Compound & Space group & System & Functional & Remark & Result & experimental value \\
\hline
ordered WAl0.5In0.5O4 & C2/c & - & r²SCAN & - & volume 11.1 Å³ per atom & - \\
CoPdGe2Si2 & R3m & (11-20)-oriented surface, 7.9 Å film & r²SCAN & - & mean distance to the nearest neighbour 2.370 Å; distance between the film's outermost nuclei 6.389 Å; shortest distance between two atoms 2.277 Å & - \\
La-Ta-Ir compound LaTa2Ir2 & I4/mmm & neutral La vacancy, 25-atom cell & TM & - & density of states within about 0.4 eV of the Fermi level 0.634 states/eV per atom & - \\
tantalum molybdenum rhenium sulfide (TaMoReS6) & Cm & 2D form, 1 layer & rev-vdW-DF2 & - & calculated band gap 1.15 eV & - \\
Ti3VWC5 & R3m & neutral Ti vacancy (site 3 of 3), 40-atom cell, from the pure elements & HSE & doubtful: it includes the strain energy of another functional's geometry & formation energy 8.12 eV & - \\
GaBPSb & P3m1 & neutral Sb vacancy, 36-atom cell & r²SCAN & - & calculated gap between filled and empty levels 0.000 eV & - \\
barium zinc selenide (BaZnSe2) & P42/m & (101)-oriented surface, 8.5 Å film & r²SCAN & - & surface energy 0.32 J/m² & - \\
La6GeSe5 & C2/m & - & r2SCAN+SOC & doubtful: it includes the strain energy of another functional's geometry & formation energy -2.10 eV per atom & - \\
Ir-In compound Ir5In3 & Cmmm & substitutional Zn on the In site (next to 2 In and 10 Ir), 8.33% Zn & r²SCAN & - & density of states within about 0.4 eV of the Fermi level 0.842 states/eV per atom & - \\
Mo6PtAl & P-4m2 & neutral Mo-on-Pt antisite, 32-atom cell, from the pure elements & rVV10 & doubtful: it includes the strain energy of another functional's geometry & formation energy 0.73 eV & - \\
titanium gallium nitride (Ti6Ga2N) & P4/mmm & neutral Ga vacancy, 36-atom cell & r²SCAN & - & density of states within about 0.4 eV of the Fermi level 0.945 states/eV per atom & - \\
NaVO2F2 & P21 & substitutional Ti on the vanadium site, 1 in 4 & HSE & - & substitution energy 0.20 eV & - \\
Cu-Zn-Sn compound Cu5Zn4Sn & P4/mmm & - & HSE & - & calculated band gap 0.00 eV & - \\
calcium titanate-type MgAl2O4 & - & substitutional W on the Al site, 1 in 12 & DD-r2SCANH & - & calculated gap between filled and empty levels 4.871 eV; net spin moment of the cell 3 μB; largest spin moment on one atom 1.660 μB & - \\
gray As & R-3m & sheet, 4 layers & DFT-LDA & - & cleavage energy 0.65 J/m² & - \\
Zr-Nb-Al compound Zr3NbAl12 & P4mm & neutral Zr antisite on the Al site (site 1 of 8), 64-atom cell & GGA-PBEsol & - & density of states within about 0.4 eV of the Fermi level 0.330 states/eV per atom & - \\
magnesium cadmium mercury telluride (Mg3Cd2HgTe6) & P3m1 & - & HSE & - & calculated widest gap near the Fermi level 1.341 eV; calculated gap between filled and empty levels 1.341 eV & - \\
CdZnGeO4 & I212121 & neutral Ge vacancy, 28-atom cell & r²SCAN & - & mean outward shift of the defect site's first shell of neighbours 0.219 Å; largest shift of a host atom 0.588 Å & - \\
Ba-Fe-Al compound BaFeAl3 & Pm-3m & substitutional Mn on the Fe site, 1 in 7 & r2SCAN+rVV10 & - & density of states within about 0.4 eV of the Fermi level 0.352 states/eV per atom & - \\
calcium silver tin silicide (Ca3Ag6Sn4Si2) & C2/m & - & GGA-PBEsol & - & formation energy -0.32 eV per atom & - \\
Pd-Ni-In compound Pd6NiIn5 & Immm & - & PET-OMat-S (machine-learned potential) & - & bulk modulus 113 GPa & - \\
SrPd4Si4 & - & (100) film, about 8 Å thick (on the ordered crystal's own axes), with Cu for the outermost Pd & HSE12s+SOC & - & density of states within about 0.2 eV of the Fermi level 0.227 states/eV per atom & - \\
Pt-In compound Pt5In2 & Cccm & neutral O interstitial, 28-atom cell, Pt-rich & MS-B86bl & doubtful: it includes the strain energy of another functional's geometry & formation energy 0.09 eV & - \\
D019 WCo3 & - & - & GGA-PBEsol & - & volume 11.1 Å³ per atom & volume 11.69 Å³/atom (diffraction) \\